First-principles data

* BaCdAsF (P4/nmm), -0.75% uniaxial strain along [001]: PBEsol (remark: doubtful) average high-frequency dielectric constant 8.592, n_∞ (orientational average) 2.931
* Ag3P (Pm-3m): PBEsol (remark: doubtful) average high-frequency dielectric constant 7.660, n_∞ (orientational average) 2.768
* ordered Zr0.5Ti0.5O2 (P-421m, #113), +2% uniaxial strain parallel to [001]: PBEsol average high-frequency dielectric constant 6.462, n_∞ (orientational average) 2.542, double refraction (n_e − n_o) 0.137 [expt.: Zr0.5Ti0.5O2 (Pbcn): refractive index 2.2 (film, at 500 nm)]
* TlHgF3 (Pm-3m, #221): PBEsol average high-frequency dielectric constant 3.804, threshold energy for strong absorption (10 per micrometer) 3.508 eV, R at 589 nm 12.85 %, refractive index n (λ = 589 nm) 2.117, k (589 nm) 0.000, refractive index n (λ = 193 nm) 2.005
* MgCd2HgS4 (I-42m, #121): PBEsol (remark: doubtful) average high-frequency dielectric constant 6.296, n_∞ (orientational average) 2.509
* Ag2CdSiS4 (I-42m, #121): PBEsol (remark: doubtful) average high-frequency dielectric constant 6.944, n_∞ (orientational average) 2.635
* LiLa2AgO2Se2 (P-4m2, #115): EV93 average high-frequency dielectric constant 6.289, n_∞ (orientational average) 2.508, double refraction (n_e − n_o) -0.087
* LiHg2AlSe4 (I-4, #82): PBEsol (remark: doubtful) average high-frequency dielectric constant 7.962, n_∞ (orientational average) 2.822
* half-Heusler ZrPdPb: PBEsol (remark: doubtful) average high-frequency dielectric constant 22.24, n_∞ (orientational average) 4.716
* KRhS2 (R3m, #160): PBEsol (remark: doubtful) average high-frequency dielectric constant 10.04, n_∞ (orientational average) 3.169
* CsGeBiI6 (P-31c, #163): PBEsol average high-frequency dielectric constant 4.708, n_∞ (orientational average) 2.170
* C3H6CrN2O6 (P21/m, #11): r2SCAN average high-frequency dielectric constant 2.892, n_∞ (orientational average) 1.700
* AlP (F-43m, #216), using the AlAs cell parameters: PBEsol+D3(BJ) average high-frequency dielectric constant 8.666, n_∞ (orientational average) 2.944, double refraction (n_e − n_o) 0.000 [expt.: unstrained AlP (F-43m): electronic permittivity 7.54, refractive index 3.027 (at 506 nm, at the band gap energy)]
* InYAl2N4 (P3m1), +1.5% biaxial strain in the (0001) plane: AK13 average high-frequency dielectric constant 5.279, n_∞ (orientational average) 2.298
* In2Si2S5O (Cm, #8): PBEsol (remark: doubtful) average high-frequency dielectric constant 7.471, n_∞ (orientational average) 2.733
* CaPb2S3 (P-3m1): PBEsol (remark: doubtful) average high-frequency dielectric constant 9.744, n_∞ (orientational average) 3.122
* rutile GeO2 (P42/mnm), +1% uniaxial strain along [100]: LDA average high-frequency dielectric constant 4.445, n_∞ (orientational average) 2.108 [expt.: unstrained GeO2 (P42/mnm): electronic permittivity 4.4 (along c); unstrained GeO2 (tetragonal, rutile, P42/mnm): refractive index 2.05]
* ordered Hg0.25Zn0.75S (P3m1, #156): LDA (remark: doubtful) average high-frequency dielectric constant 7.389, n_∞ (orientational average) 2.718
* Rb2HgSnSe4 (I-42m): HLE16 average high-frequency dielectric constant 4.686, n_∞ (orientational average) 2.165
* CaC2 (I4/mmm, #139): PBEsol average high-frequency dielectric constant 4.184, n_∞ (orientational average) 2.046 [expt.: refractive index 1.75 (tetragonal, at 589 nm, 298 K)]
* Hf5SnN8 (F-43m, #216): PBEsol (remark: doubtful) average high-frequency dielectric constant 9.114, n_∞ (orientational average) 3.019
* Mg2CdZnO4 (P3m1, #156), (0001)-plane biaxial strain: +1.2%: r2SCAN (remark: doubtful) average high-frequency dielectric constant 3.773, n_∞ (orientational average) 1.942
* rock-salt KBr (Fm-3m), -3% uniaxial strain along [111]: PBEsol+D3(BJ) average high-frequency dielectric constant 2.624, n_∞ (orientational average) 1.620, double refraction (n_e − n_o) -0.003 [expt.: unstrained KBr (Fm-3m): refractive index 1.53 (infrared window); unstrained KBr (NaCl type, Fm-3m): electronic permittivity 2.3 (infrared reflectivity oscillator fit)]